Computed values

Crystal  Symmetry  System  measured  Method  Remark  Result
Al2GaB3N3P3  P31m  (10-10) surface, 4.8 Å film  -  PBE0@PBE  -  calculated smallest direct gap 3.139 eV
In4Ga2P3As3  Cm  -  -  r2SCAN  -  volume 25.1 Å³ per atom
tetragonal Y3LaO4I4  No. 107  -  -  MACE-MPA-0+D3(BJ) (machine-learned potential)  -  volume 24.2 Å³ per atom
rhombohedral InScO3  No. 148  neutral Sc-site vacancy, 40-atom cell, from the pure elements  -  AM05  doubtful: it includes the strain energy of another functional's geometry  formation energy 13.55 eV
rhombohedral FeBiLaScO6  No. 146  -  -  PBE  not the ground state  net magnetic moment 0.50 μB per atom
monoclinic SnHfSe2Te2  No. 6  nanosheet, 2 layers  -  LDA  -  density of states within about 0.2 eV of the Fermi level 0.251 states/eV per atom
TlBiSe2  R-3m  neutral Bi-on-Tl antisite, under +1.2% of biaxial strain in the (0001) plane (on the ordered crystal's own axes), 28-atom cell  -  HSE06  doubtful: the step to a band edge, which was taken from another method's bands, may not hold here  calculated widest gap near the Fermi level 0.313 eV; calculated gap between filled and empty levels 0.000 eV
tetragonal Ga8P5N3  No. 139  -  -  RPBE  -  density of states within about 0.4 eV of the Fermi level 0.382 states/eV per atom
tetragonal InAgTi2(110) surface  No. 99  4.6 Å film  -  revPBE  doubtful: it includes the strain energy of another functional's geometry  surface energy 0.99 J/m²
Ba2CaNBi  P4/mmm  -  -  PET-OMAD-S (machine-learned potential)  doubtful: the cell and its end members may not have kept one structure  energy of mixing from Ba3NBi and Ca3NBi in the Pm-3m structure 50.25 meV/atom
cubic Hf4C3N  No. 221  neutral Hf-site vacancy (next to 4 C and 2 N), 32-atom cell, from the pure elements  -  PET-OMat-S (machine-learned potential)  -  formation energy 6.46 eV
CdCuGe  Ima2  -  -  PET-MAD-S 1.6 (machine-learned potential)  -  formation energy 0.15 eV per atom
tetragonal GaInHgTe4  No. 82  -  -  r2SCAN  -  hole mass (harmonic mean over directions) 0.217 m_e; shear modulus (Hill average) 15.54 GPa; Young's modulus (Hill average) 39.61 GPa; energy of mixing from HgIn2Te4 and HgGa2Te4 in the I-42m structure -2.542 meV/atom; Poisson's ratio (Hill average) 0.275; longitudinal speed of sound in a polycrystal 2.835 km/s
AuTi  -  slab cut parallel to the (110) plane, about 7 Å thick, with Pt for the outermost Au  -  PBEsol  -  calculated band gap 0.00 eV
trigonal ordered In0.625Al0.375N  No. 156  -  -  PBE  -  calculated widest gap near the Fermi level 0.342 eV; calculated gap between filled and empty levels 0.342 eV
cubic AgMg2Li(110) surface  No. 225  7.1 Å film  -  PBEsol  -  work function 3.82 eV
monoclinic ordered Mg0.5Zn0.5O  No. 5  In atom occupying a Zn lattice site (site 3 of 3), 1 in 9  -  LDA  doubtful: it includes the strain energy of another functional's geometry  substitution energy 1.31 eV
monoclinic Zr4CN3  No. 10  -  -  r2SCAN  -  density of states within about 0.4 eV of the Fermi level 0.261 states/eV per atom
ScSbSe2Te  R3m  sheet, 1 layer  -  HSE06  -  calculated smallest direct gap 1.830 eV
CuAu-ordered silver indium selenide  -  -  AgInSe2 (I-42d): volume = 27.00 Å³/atom (diffraction)  MACE-MPA-0 (machine-learned potential)  -  volume 29.1 Å³ per atom
monoclinic ordered Sn0.5Si0.5O2  No. 4  -  -  PBE  -  calculated band gap 2.09 eV
rhombohedral ordered Cd0.5Hg0.5Se0.5Te0.5(11-20) surface  No. 160  8.9 Å film  -  PBEsol  -  mean distance to the nearest neighbour 2.639 Å; distance between the film's outermost nuclei 7.448 Å; shortest distance between two atoms 2.586 Å
vanadium aluminum carbide MAX phase  -  Cl atom occupying a C lattice site, 12.5% Cl  -  r2SCAN  -  lattice constant a 2.925 Å; lattice constant c 13.14 Å; mean distance from the doped site to its 6 nearest neighbours 2.171 Å; change in volume per atom 2.829 %
monoclinic ZnMg2(001) surface  No. 15  12.4 Å film  -  LDA  -  density of states within about 0.2 eV of the Fermi level 0.331 states/eV per atom
rhombohedral ordered Cd0.5Zn0.5Se(11-20) surface  No. 160  6.1 Å film  -  LDA  -  electron affinity 4.23 eV
hexagonal VNb3N4(11-20) surface  No. 187  7.3 Å film  -  PBE  -  mean distance to the nearest neighbour 2.084 Å; distance between the film's outermost nuclei 5.756 Å; shortest distance between two atoms 1.915 Å
Al5InN6  P31m  (10-10) surface, 4.8 Å film  -  PBE  -  ionization potential 5.58 eV
Au  Fm-3m  -  -  PBEsol  -  density of states within about 0.2 eV of the Fermi level 0.283 states/eV per atom; mean Fermi velocity 13.39 10⁵ m/s
orthorhombic LaB4C2  No. 38  S atom occupying a C lattice site, 1 in 8  -  PBEsol  doubtful: it includes the strain energy of another functional's geometry  substitution energy -0.11 eV
hexagonal gallium telluride  No. 194  nanosheet, 4 layers  GaTe (P63/mmc): smallest direct gap = 1.45 eV (film, optical transmission)  LDA  -  calculated band gap 0.25 eV
orthorhombic Pt3Sc2Si2(010) surface  No. 55  4.3 Å film  -  PBE  -  work function 3.50 eV
monoclinic ordered Sc0.8Al0.2N  No. 12  neutral Sc-site vacancy (site 1 of 2), 30-atom cell  -  PBEsol  doubtful  net spin moment of the cell 0.282 μB; largest spin moment on one atom 0.040 μB